DFT results

formula, space group, system, functional, result, observed
NaSb, P21/c, "(001) surface, 16.4 Å film", r2SCAN meta-GGA, ionization potential 3.52 eV, -
W3MoS8, P-6m2, "neutral Mo-on-W antisite (site 1 of 2), 48-atom cell", PBE0@PBE, calculated widest gap near the Fermi level 2.016 eV; calculated gap between filled and empty levels 2.016 eV, "Mo0.25W0.75S2 (alloy, P63/mmc): optical gap = 1.9 eV (1 layer, reflectance contrast at room temperature)"